DFT-r2SCAN gives CsCl-type LiAg [Pm-3m] a density of states within about 0.2 eV of the Fermi energy of 0.277 states/eV per atom, an average Fermi velocity of 10.76 10⁵ m/s, a G_VRH of 12.03 GPa, an E_Hill of 33.11 GPa, an elastic modulus C11 of 46.75 GPa and an elastic modulus C12 of 43.31 GPa. TPSS predicts that fluorite-type scandium dihydride (biaxially strained by +3% in the (001) plane, cell otherwise fixed) has a density of states within about 0.2 eV of the Fermi energy of 0.246 states/eV per atom and an average Fermi velocity of 5.503 10⁵ m/s. rVV10 gives AgIn2 [R3m] (+1.5% uniaxial strain along [11-20]) (remark: doubtful: the cells may differ in a second way, such as a distortion that only some of them made, so their differences needn't come from the stated change) a density of states within about 0.2 eV of the Fermi energy of 0.388 states/eV per atom. AM05 gives PdZnAl4 [I422] (+2.4% biaxial strain in the (100) plane, other dimensions held) a density of states within about 0.2 eV of the Fermi energy of 0.378 states/eV per atom. rev-vdW-DF2 gives ZrTi2Si2Ge [Cmmm] a density of states within about 0.2 eV of the Fermi energy of 0.565 states/eV per atom. DFT-PBE gives CrNaN₂ [I-42d] a density of states within about 0.2 eV of the Fermi energy of 0.383 states/eV per atom, a degree of spin polarisation around EF of 53.56 % and a largest atomic spin magnetic moment of 1.054 μB. DFT-r2SCAN gives ZnAgZrC₂ [I-4m2] (-0.8% equibiaxial strain in (001)) a density of states within about 0.2 eV of the Fermi energy of 0.407 states/eV per atom, a strain energy of 1.522 meV atom⁻¹ and an average in-plane normal stress (+ tensile, − compressive) of -1.641 GPa. DFT-PBEsol predicts that Bh PtCo has a density of states within about 0.2 eV of the Fermi energy of 0.966 states/eV per atom, an average Fermi velocity of 3.819 10⁵ m/s, a degree of spin polarisation around EF of -62.85 % and a largest atomic spin magnetic moment of 1.933 μB. Measurements on PtCo (P4/mmm) find an ordered moment of 1.7 μB (for Co, on a powder). PW91 gives Al₄Cu₃Co [P3m1] a density of states within about 0.2 eV of the Fermi energy of 0.527 states/eV per atom, a degree of spin polarisation around EF of -22.20 % and a largest atomic spin magnetic moment of 0.986 μB. DFT (LDA) predicts that hexagonal close-packed osmium has a density of states within about 0.2 eV of the Fermi energy of 0.595 states/eV per atom and an average Fermi velocity of 7.966 10⁵ m/s. MS2 gives AlCuNI [R3m] a density of states within about 0.2 eV of the Fermi energy of 0.357 states/eV per atom and an average Fermi velocity of 4.125 10⁵ m/s. DFT-PBE predicts that an isolated sheet of ordered Sn₀.₅Ge₀.₅Te₂ has a density of states within about 0.2 eV of the Fermi energy of 0.630 states/eV per atom.